DFT results

* alpha-MoSi2 in I4/mmm, #139: r2SCAN mean atomic volume 13.4 Å^3/atom; vs experiment: volume = 13.42 Å³/atom (diffraction)
* chalcopyrite MgSiAs2: PET-OMat-S (machine-learned potential) mean atomic volume 24.1 Å^3/atom
* CuAu-type PtNi: MACE-MPA-0 (machine-learned potential) mean atomic volume 13.4 Å^3/atom
* In4YGaAl6N12 in P1: PET-MAD-S 1.6+D3(BJ) (machine-learned potential) mean atomic volume 12.5 Å^3/atom
* Zr2SiGe3 in Cm: MACE-MPA-0 (machine-learned potential) mean atomic volume 17.8 Å^3/atom
* Si5GeC6 in P31m, #157: PBEsol mean atomic volume 10.6 Å^3/atom
* AlRhTh in P-62m, #189: PBEsol mean atomic volume 20.0 Å^3/atom
* ordered In0.5Ga0.5S in Pmn21, #31: r2SCAN (remark: doubtful: it relaxed to a cell whose proportions differ from the given one's by over 8%) mean atomic volume 23.1 Å^3/atom
* alpha-PbO2-type SnO2 in Pbcn: PBEsol mean atomic volume 12.2 Å^3/atom; vs experiment: SnO2 (P42/mnm): volume = 11.92 Å³/atom (diffraction)
* hexagonal LaBr3 in P63/m, #176: PBEsol mean atomic volume 30.3 Å^3/atom; vs experiment: volume = 30.98 Å³/atom (diffraction)
* ordered Ge0.25Si0.75C in R3m, #160: PBE mean atomic volume 11.0 Å^3/atom
* ordered LuGa0.5Al0.5O3 in C2/m, #12: PBE+D3 mean atomic volume 11.2 Å^3/atom
* Ta2AlLuO8 in Immm, #71: SevenNet-0 (machine-learned potential) mean atomic volume 11.8 Å^3/atom
* beta-Ge3N4: r2SCAN mean atomic volume 12.3 Å^3/atom
* Al2InSbAs2 in Imm2, #44: PBEsol mean atomic volume 26.4 Å^3/atom
* SnHgTi2 in Pmmm, #47: PBEsol mean atomic volume 18.2 Å^3/atom
* ZnTe in F-43m: PET-OMat-S (machine-learned potential) mean atomic volume 29.5 Å^3/atom; vs experiment: volume = 28.08 Å³/atom (diffraction)
* WN in P63mc, #186: PBEsol mean atomic volume 11.6 Å^3/atom; vs experiment: WN (P-6m2): volume = 10.23 Å³/atom (diffraction)
* Bi3Al2Ga in Imm2, #44: SevenNet-l3i5 (machine-learned potential) mean atomic volume 33.8 Å^3/atom
* Zr3Al in Pm-3m: PBE mean atomic volume 21.0 Å^3/atom; vs experiment: volume = 21.18 Å³/atom (diffraction)
* TaLuO4 in P2/c, #13: PET-MAD-S 1.6 (machine-learned potential) mean atomic volume 11.8 Å^3/atom; vs experiment: volume = 11.92 Å³/atom (diffraction)
* ordered Hf0.5Ti0.5O2 in P21, #4: PBEsol mean atomic volume 10.5 Å^3/atom
* Te4Se5 in P1, #1: PBE mean atomic volume 31.6 Å^3/atom
* Sr3CaZn2W2O12 in P1: LDA mean atomic volume 11.9 Å^3/atom
* Sn4Pd in Ccce, #68: r2SCAN mean atomic volume 24.2 Å^3/atom; vs experiment: volume = 23.55 Å³/atom (diffraction)
* ordered Sn0.5Si0.25Ge0.25O2 in Immm, #71: MACE-MPA-0 (machine-learned potential) mean atomic volume 10.7 Å^3/atom
* ordered Sc0.5Al0.5N in P4/mmm, #123: LDA mean atomic volume 9.7 Å^3/atom
* InAlB4N3P3 in Cm, #8: PET-OMat-S (machine-learned potential) mean atomic volume 11.3 Å^3/atom
* ordered InSb0.5As0.5 in P-4m2, #115: LDA mean atomic volume 30.8 Å^3/atom
* epsilon-FeSi-type NiSi: PET-OMAD-S (machine-learned potential) mean atomic volume 11.2 Å^3/atom; vs experiment: NiSi (Pnma): volume = 12.10 Å³/atom (diffraction)
* C49-TiSi2: PBE mean atomic volume 14.3 Å^3/atom; vs experiment: TiSi2 (Fddd): volume = 14.14 Å³/atom (diffraction)
* ReMoS4 in Cm, #8: optB88-vdW mean atomic volume 18.2 Å^3/atom